Computed values

At the HSE06@PBE level, cubic potassium niobate shows a calculated min. direct gap of 4.042 eV. At the PBE+D3(BJ) level, WMoS2Se2 (R3m, no. 160) (at 3 GPa) shows a calculated min. direct gap of 1.577 eV. Experiment gives WMoS2Se2 (alloy, P63/mmc) an optical gap of 1.74 eV (nanostructure, UV-Vis absorbance). According to HSE06@PBE, GeSiO4 (Pmn21) (+1.5% shear strain between [001] and [100]) has a calculated min. direct gap of 4.873 eV. According to DFT-PBE, Ba2TiPbO6 (Amm2, no. 38) has a calculated min. direct gap of 1.154 eV. According to HSE06@PBE, lead zirconate (Pnma, no. 62) has a calculated min. direct gap of 3.802 eV. At the DFT-r2SCAN level, MgCrO4 (Cmcm) (+2% uniaxial strain along [001]) shows a calculated min. direct gap of 2.694 eV. According to HSE06@PBE, cesium hexabromoplatinate (Fm-3m, no. 225) has a calculated min. direct gap of 2.487 eV. Experiment gives it an optical gap of 1.88 eV (powder). At the rev-vdW-DF2 level, B12GeC2 (Cm, no. 8) (-2.4% uniaxial deformation along [001]) shows a calculated min. direct gap of 2.705 eV. According to HSE06@PBE, GaAlN2 (P3m1, no. 156) has a calculated min. direct gap of 3.864 eV. According to GW (G0W0@PBE), calcite-type aluminum orthoborate has a calculated min. direct gap of 8.640 eV. At the GW (G0W0@PBE) level, CsSnClI2 (Pmmm, no. 47) (-0.5% uniaxial deformation along [010]) shows a calculated min. direct gap of 2.718 eV. At the HSE06@PBE level, SnSi2O6 (C222, no. 21) ((001) in-plane biaxial strain of -1.6%) shows a calculated min. direct gap of 5.103 eV. According to HSE06@PBE, In4Te2SeS (Pm) has a calculated min. direct gap of 0.846 eV. At the DFT-HSE06 level, In3GaP4 (P-43m) shows a calculated min. direct gap of 1.697 eV. In experiments on In0.75Ga0.25P (P63mc), the band gap is 1.6 eV (nanostructure, 10 K, photoluminescence assigned to band-to-band emission). At the B3LYP level, Sn2Si3Ge5 (I-4m2, no. 119) (ε = -2.4% along [110], all other strain components zero) shows a calculated min. direct gap of 1.113 eV. According to GW (G0W0@PBE), SiGe (Imm2, no. 44) has a calculated min. direct gap of 1.605 eV. According to PBE+D3(BJ), HfF2Br2 (Cmmm) has a calculated min. direct gap of 2.558 eV. According to DFT-PBEsol, B4 magnesium oxide (ε = +2.4% along [0001], all other strain components zero) has a calculated min. direct gap of 3.324 eV. In experiments on unstrained MgO (rock salt, Fm-3m), the band gap is 7.83 eV. According to DFT-HSE06, wurtzite BP (P63mc) has a calculated min. direct gap of 3.635 eV. In the lab, BP (F-43m) shows a smallest direct gap of 4.25 eV (film, photo- and electroreflectance). According to DFT-HSE06, ZnCl2 (R-3m) has a calculated min. direct gap of 5.873 eV. At the PBEsol+U level, BaPbSn2O6 (Amm2, no. 38) shows a calculated min. direct gap of 1.330 eV. At the DFT-PBE level, In2AlP3 (P3m1, no. 156) shows a calculated min. direct gap of 1.062 eV. According to PBE+D3(BJ), Ga5AlP5As (Cm, no. 8) ((001) in-plane biaxial strain of -0.5%) has a calculated min. direct gap of 0.962 eV. At the DFT-HSE06 level, Zn4Se3S (P-43m, no. 215) shows a calculated min. direct gap of 2.673 eV. According to PBE+D3(BJ), WMo3S8 (P-6m2, no. 187) (-1.5% uniaxial deformation along [11-20]) has a calculated min. direct gap of 1.634 eV. According to GW (G0W0@PBE), Ga4Al2P5As (Cm, no. 8) ((001) in-plane biaxial strain of -2%) has a calculated min. direct gap of 2.195 eV. At the DFT-HSE06 level, Hg3ZnTe4 (P-4m2, no. 115) shows a calculated min. direct gap of 0.247 eV. According to PBE0@PBE, WMoTe4 (Pmma) has a calculated min. direct gap of 1.934 eV. At the HSE06@PBE level, Rb3BrI2 (P4/mmm) (on the lattice of Cs3BrI2) shows a calculated min. direct gap of 4.304 eV. At the DFT-r2SCAN level, Ru4GeSi3 (R3, no. 146) shows a calculated min. direct gap of 0.357 eV. According to HSE06@PBE, K4CdP2 (R-3m, no. 166) (ε = +3% along [0001], all other strain components zero) has a calculated min. direct gap of 1.641 eV. According to DFT-PBE, YScTa2O8 (P2, no. 3) ((001) in-plane biaxial strain of +1.6%) has a calculated min. direct gap of 4.243 eV.